hexagonal close-packed Ag, Pb on a lattice site (PbAg), 1 of 36 replaced; PBEsol; a-axis lattice constant: 2.880 angstrom; unit-cell parameter c: 4.715 angstrom; mean dopant-site bond length (CN = 12): 2.939 angstrom; per-atom volume change ΔV/V0: 1.288 %
(0 0 1)-oriented orthorhombic V11Fe surface (Immm), 18.6-Å-thick slab; HSE06; average DOS within approximately ±0.2 eV of the Fermi level: 0.894 states/eV per atom
tetragonal LaRhAsO (P4/nmm); LDA; average DOS within approximately ±0.2 eV of the Fermi level: 0.581 states/eV per atom
Cd8SSe7 (P3m1), Zn substituting for Cd (site 7 of 8), 1 in 24; HSE06; calculated largest gap near EF: 1.578 eV; calculated energy gap between occupied and unoccupied states: 1.578 eV
Mg2SnSiAs4 (I-4), (100) surface, 15.0 Å film; PBEsol; calculated minimum direct energy gap: 1.006 eV
CsTlZn2Sb2 (P-3m1); r2SCAN; effective mass of electrons: 0.25 m₀
tetragonal In2Ga5Sb7 (I-4m2), Hg substitutional on Ga (HgGa) (site 2 of 3), 1 of 10 replaced; r²SCAN+D3(BJ) (remark: doubtful: it includes the strain energy of another functional's geometry); substitution energy E_sub: 1.01 eV
tetragonal GeBi2Te4 (I-4m2); vdW-DF3-opt1; average volume per atom: 32.9 Å3/atom; vs expt.: GeBi2Te4 (R-3m): volume = 29.61 Å³/atom (diffraction)
TiRh3 (Pm-3m), Sr substituting for Rh, 1 in 24; PET-MAD-S 1.6 (machine-learned potential); substitution energy E_sub: 3.33 eV
(0 1 0)-oriented monoclinic AgGaSTe surface (Cc), 8.4-Å-thick slab; HISS; calculated minimum direct energy gap: 2.679 eV
monoclinic GaAl7N7As (Pm), neutral missing N atom (VN) (site 1 of 7), relative to the pure elements, supercell of 32 atoms; PBEsol; defect formation enthalpy ΔHf: 5.14 eV
monoclinic ZrCo3Si2 (C2/m), neutral antisite Zr on the Co sublattice (ZrCo) (site 1 of 5), relative to the pure elements, supercell of 36 atoms; r²SCAN+rVV10 (remark: doubtful: it includes the strain energy of another functional's geometry); defect formation enthalpy ΔHf: 1.95 eV
monoclinic YBiO4 (P2/c); mTASK (remark: doubtful); orientationally averaged effective hole mass (harmonic average): 2.713 m₀
(11-20)-oriented hexagonal ZrCuGa surface (P-6m2), 8.3-Å-thick slab; r2SCAN (remark: doubtful: the cells may differ in a second way, such as a distortion that only some of them made, so their differences needn't come from the stated change); average DOS within approximately ±0.2 eV of the Fermi level: 0.789 states/eV per atom
monoclinic MgB2F8 (C2/m), neutral missing F atom (VF) (site 1 of 3), cell size N_atoms = 33; r²SCAN+D3(BJ); average outward breathing displacement of the defect's nearest neighbours: -0.332 angstrom; displacement d_max of the most displaced host atom: 0.347 angstrom
(1 1 1)-oriented cubic Co8N surface (Fm-3m), 4.1-Å-thick slab; PBEsol+SOC; average DOS within approximately ±0.2 eV of the Fermi level: 0.955 states/eV per atom; highest spin magnetic moment among all atomic sites: 1.872 Bohr magnetons; maximum on-site orbital magnetic moment (absolute value): 0.096 Bohr magnetons
MoCo2Ni (I4/mmm), neutral Mo-on-Ni antisite, 32-atom cell; PBEsol; average DOS within approximately ±0.4 eV of the Fermi level: 1.101 states/eV per atom
(11-20)-oriented rhombohedral B5PAs3Sb surface (R3m), 6.8-Å-thick slab; r2SCAN; γ_surf: 1.37 J/m^2
trigonal Ni2Ag2In5Bi (P3m1); MS-PBEl; average DOS within approximately ±0.4 eV of the Fermi level: 0.420 states/eV per atom
monoclinic Ga6P5Sb (Cm); GLLB-SC; orientationally averaged effective hole mass (harmonic average): 0.214 m₀
tetragonal MgMoPt6 (P4/mmm), In substitutional on Mg (InMg), 1 of 4 replaced; r²SCAN+SOC; average DOS within approximately ±0.4 eV of the Fermi level: 0.654 states/eV per atom
AgGaTe2 (R3m), (11-20) surface, 4.4 Å film; rMS-RPBEl; calculated minimum direct energy gap: 1.999 eV; vs expt.: bulk AgGaTe2 (I-42d): band gap = 1.36 eV
tetragonal Nb14VPt (P4/mmm), Mo substitutional on Nb (Mo_Nb) (site 1 of 5), 1 of 28 replaced; MS-PBEl (remark: doubtful: it includes the strain energy of another functional's geometry); substitution energy E_sub: -0.23 eV
rhombohedral PbRu2ZrO6 (R3), Ag substitutional on Pb (AgPb), 1 of 4 replaced; r2SCAN; average DOS within approximately ±0.4 eV of the Fermi level: 0.392 states/eV per atom; near-EF spin polarization: -77.93 %; net spin magnetization integrated over the cell: 9 Bohr magnetons; highest spin magnetic moment among all atomic sites: 0.786 Bohr magnetons
hexagonal Sc4InC2S (P-6m2), Zn substitutional on In (ZnIn), 1 of 4 replaced; MACE-MPA-0 (machine-learned potential); substitution energy E_sub: 0.71 eV
NiSi, (001) film, ~8 Å thick; HSE06; calculated energy gap: 0.00 eV
In5GaSe3S3 (P3m1), Pb substituting for Ga, 1 in 4; LDA (remark: doubtful: it includes the strain energy of another functional's geometry); substitution energy E_sub: 1.41 eV
orthorhombic Ta2Al3 (Fdd2); r2SCAN; average volume per atom: 16.0 Å3/atom
(1 1 0)-oriented tetragonal TiIrCoAl surface (P4mm), 6.4-Å-thick slab; MACE-MPA-0 (machine-learned potential); γ_surf: 1.84 J/m^2
monoclinic W3MoS5Te3 (Cm), neutral missing W atom (VW) (site 3 of 3), cell size N_atoms = 24; HSE06+D3(BJ) (remark: doubtful); calculated largest gap near EF: 0.275 eV
(1 1 0)-oriented tetragonal TaNb4CN4 surface (I4mm), 8.8-Å-thick slab; r²SCAN+SOC; average DOS within approximately ±0.2 eV of the Fermi level: 0.438 states/eV per atom
monoclinic In2Al3PAs4 (Cm); TM (remark: doubtful: it includes the strain energy of another functional's geometry); ΔHf: -0.32 eV per atom